Formula & System & Functional & Result & lab value \\
\hline
CSnZr$_{2}$ MAX phase (11$\bar{2}$0) surface & 6.8 Å film & r2SCAN meta-GGA & E$_{vac}$ − E$_{F}$ 3.26 eV & - \\
wurtzite CdSe (11$\bar{2}$0) surface & 6.4 Å film & revTPSS & VBM depth below vacuum 5.88 eV & CdSe (P63mc): ionisation energy 6.62 eV (photoemission) \\